Computed values

| Compound | Symmetry | System | Method | Remark | Result | experimental value |
|---|---|---|---|---|---|---|
| rhombohedral FeNiTi2O6 | R3 | -1% biaxial strain in the (0001) plane | DFT-PBE | - | calculated E_g 0.0 eV | - |
| hexagonal CdS (cadmium sulphide) | P63mc | - | DFT-PBE | - | average electron effective mass 0.12 m0 | CdS (phase not stated): electron mass = 0.2 m_e (isotropic) |
| rhombohedral ZrSiC2 | R3m | - | DFT-PBEsol | - | volume 13 Å³ per atom | - |
| In4SeS3 | P-3m1 | P-3m1 order with 0% unlike pairs | r2SCAN+D3(BJ) | - | volume 27 Å³ per atom | - |
| body-centered tetragonal zinc(II) oxide | - | - | vdW-DF | - | Voigt–Reuss–Hill shear modulus 40.09 GPa; E_VRH 108.5 GPa; energy difference ΔE with respect to the zincblende phase 15.98 meV/atom | ZnO (P63mc): Young's modulus = 129 GPa (approximate, value used for microwire); ZnO (wurtzite, P63mc): shear modulus = 46.3 GPa (single crystal, 298 K, Hill average from single-crystal constants, ultrasonic pulse) |
| Ge2NCl | - | nanosheet | HSE06@PBE | - | calculated E_g 1.2 eV | - |
| orthorhombic LaAlO3 (LAO) | Imma | +3.6% biaxial strain in the (001) plane | HSE06@PBE | - | calculated minimum direct energy gap 5.528 eV | unstrained LaAlO3 (perovskite, R-3c): band gap = 5.6 eV |
| rhombohedral AgZn | R-3m | - | DFT-PBEsol | - | volume 15 Å³ per atom | AgZn (Pm-3m): volume = 15.72 Å³/atom (diffraction) |
| WPCl | - | nanosheet | PET-OMat-S (machine-learned potential) | without LO-TO splitting | highest optical phonon frequency at Γ 370 cm⁻¹ | - |
| wurtzite LiBr | P63mc | -4.5% uniaxial strain along [1-100] | DFT (LDA) | - | average high-frequency dielectric constant 2.885; zero-frequency electronic refractive index (directional average) 1.698 | unstrained LiBr (Fm-3m): electronic permittivity = 3.161; unstrained LiBr (NaCl type, Fm-3m): refractive index = 1.784 (at 589 nm, 291 K) |
| LaZn5 | P6/mmm | on the lattice of ErZn5 | DFT-PBE | doubtful | density of states N(E) averaged over approximately E_F ± 0.2 eV 0.394 states/eV per atom | - |
| orthorhombic AlB7N8 | Cmm2 | -1% uniaxial strain along [100] | PBE+D3(BJ) | doubtful | average electron effective mass 0.78 m0 | - |
| monoclinic In3Ga2AlAs6 | Cm | - | DFT-r2SCAN | - | directional harmonic mean hole mass ⟨1/m_h*⟩⁻¹ 0.096 m0 | - |
| ZrTa3Si8 | Amm2 | - | DFT-PBEsol | - | density of states N(E) averaged over approximately E_F ± 0.4 eV 0.415 states/eV per atom | - |
| Ga5AlN6 | P3m1 | +2.4% biaxial strain in the (0001) plane, other dimensions held | GW (G0W0@PBE) | - | calculated E_g 3.0 eV | - |
| monoclinic Mg2CdO3 | C2/m | -0.75% biaxial strain in the (100) plane | DFT-PBEsol | - | cell parameter a 13.67 Å; b-axis length 3.073 Å; lattice constant c 6.215 Å; ρ 5.472 g/cm³; mean nearest-neighbour distance 2.127 Å; shortest Cd–neighbor distance in the first coordination shell 2.278 Å | - |